Q: What does GGA-PBEsol give for rock-salt HfN (Fm3̄m) (biaxial ε∥ = -1.2%, (110) plane)?
A: The density of states within about 0.2 eV of the Fermi level is 0.297 states/eV per atom, the mean Fermi velocity is 10.97 10⁵ m/s, the Drude plasma energy (mean over directions) is 9.399 eV, the resistivity times mean free path, ρλ (mean over directions) is 6.416 10⁻¹⁶ Ω m², the energy relative to the unstrained cell is 5.868 meV/atom and the mean in-plane stress, positive in tension is -6.924 GPa.
When HfN (Fm-3m) is measured, the plasma energy is 8.01 eV (film, 295 K, Drude-Lorentz fit to published optical spectra).